Calculations on Pb3P2S8 in P213 with HSE yield a calculated band gap of 3.00 eV. Experimentally, it has a band gap of 2.4 eV (cubic acentric Pb3P2S8, powder, 300 K, UV-Vis diffuse reflectance).
With HSE, we obtain for Li₄S₈Ti₃ in R-3m a calculated band gap of 1.01 eV.
Calculations on CaIrLaO₆ in P-31c with HSE yield a calculated band gap of 0.33 eV.
With HSE, we obtain for 6H-BaCrO3 in P63/mmc a calculated band gap of 0.00 eV.
With HSE, we obtain for AtBr₅K₂ in P-1 a calculated band gap of 2.47 eV.
Calculations on AuMnPSr in P4/nmm with HSE yield a calculated band gap of 0.00 eV.
Calculations on Ba₂CuF₁₄Fe₂Zn in C2/c with HSE yield a calculated band gap of 4.57 eV.
With r2SCAN+rVV10, we obtain for C₁₅H₁₀N₂O₂S in Cc a calculated band gap of 3.02 eV.
Calculations on HgMgS₄Zn₂ in I-42m with GW (G₀W₀@r2SCAN) yield a calculated band gap of 3.06 eV.
Calculations on Cu₂NbSe₄ in P-42m with HSE yield a calculated band gap of 0.00 eV.
With HSE, we obtain for AsCaIZn in R-3m a calculated band gap of 1.51 eV.
Calculations on Cl₆NaW in C2/c with HSE yield a calculated band gap of 1.35 eV.
With r2SCAN+rVV10, we obtain for Cl₈In₂SnU in P-1 a calculated band gap of 1.13 eV.
Calculations on Co₂Nb₄PtSe₁₂ in C2/m with HSE yield a calculated band gap of 0.00 eV.
Calculations on Fe₆GdSn₆ in Cmcm with HSE yield a calculated band gap of 0.00 eV.
Calculations on C₂₀H₁₈O in P-1 with HSE yield a calculated band gap of 3.27 eV.